Q: What does HSE06@PBE give for PbGePBr (Pmn21) (-2% biaxial strain in the (010) plane)?
A: The calculated smallest direct gap is 1.487 eV.

Q: What does r²SCAN give for Ta2HfTiO8 (tantalum hafnium titanium oxide) (Immm)?
A: The calculated band gap is 0.0 eV.

Task: estimate the GGA-PBE result for Co (Fm-3m).
Answer: elastic constant C12 165.4 GPa, elastic constant C44 139.9 GPa and largest spin moment on one atom 1.677 μB
When it is measured, the C12 is 160 GPa (298 K) and the C44 is 92 GPa (298 K). When Co (cubic close-packed (fcc), nanocrystalline, Fm-3m) is measured, the ordered moment is 1.8 μB (film, 21.6 nm, for Co, 300 K, SQUID magnetometry).

Q: What does PW91 give for AgInOS (P3m1) (at 2 GPa)?
A: The density of states within about 0.2 eV of the Fermi level is 0.421 states/eV per atom and the mean Fermi velocity is 2.734 10⁵ m/s.

Q: What does GGA-PBEsol give for MgZnSi2N4 (P21) (+1.6% uniaxial strain along [100])?
A: The lattice constant a is 5.337 Å, the lattice constant b is 5.012 Å, the lattice constant c is 6.309 Å, the density is 3.973 g/cm³, the mean distance to the nearest neighbour is 1.824 Å and the shortest distance from Mg to its first shell of neighbours is 2.056 Å.

Task: estimate the AM05 result for h-magnesium monoxide (P63/mmc) (+2.25% uniaxial strain along [0001]).
Answer: energy relative to the unstrained cell 3.526 meV/atom and uniaxial stress, positive in tension 4.310 GPa

Task: estimate the GGA-PBE result for Cr12Fe11C6 (chromium iron carbide) (Fm-3m).
Answer: largest spin moment on one atom 2.330 μB

Q: What does rev-vdW-DF2 give for an ultrathin sheet of plumbous oxide (+1% uniaxial strain along a shortest lattice vector)?
A: The electron affinity is 2.1 eV.